Calculated properties

* Ag3SbS4 (#121): hybrid DFT (HSE06) E_form -0.2 eV per atom
* CaV2O6 (Pbcn): hybrid DFT (HSE06) E_form -2.6 eV per atom; vs expt.: CaV2O6 (C2/m): formation enthalpy = -2.682 eV/atom (298 K, Kubaschewski's thermochemical tables)
* Sr2FeO4 (I4/mmm): DFT (r2SCAN) E_form -2.5 eV per atom
* NaBa2Al2H11 (#139): DFT (r2SCAN) E_form -0.4 eV per atom
* trigonal thallium molybdate: DFT (r2SCAN) E_form -1.7 eV per atom
* BaMg3Si4O12 (#5): DFT (r2SCAN) E_form -3.0 eV per atom
* Zn2Mn3O8 (#186): hybrid DFT (HSE06) E_form -1.6 eV per atom
* PdGa2 (#225): DFT (r2SCAN) E_form -0.4 eV per atom
* Sn3Se4 (#65): r²SCAN+rVV10 E_form -0.4 eV per atom
* BiCu3Ni4O12 (#204): DFT (r2SCAN) E_form -0.9 eV per atom
* Li5AsSe4Cl2 (#38): r²SCAN+rVV10 E_form -1.3 eV per atom
* CaBe2N2 (I4/mcm): DFT (r2SCAN) E_form -1.3 eV per atom
* Sc2Co21B6 (#225): DFT (r2SCAN) E_form -0.2 eV per atom
* InSiS3 (#1): DFT (r2SCAN) E_form -0.7 eV per atom
* PrAg5Al7 (#44): DFT (r2SCAN) E_form -0.2 eV per atom
* Mn2CuB2 (Cmmm): DFT (r2SCAN) E_form -0.3 eV per atom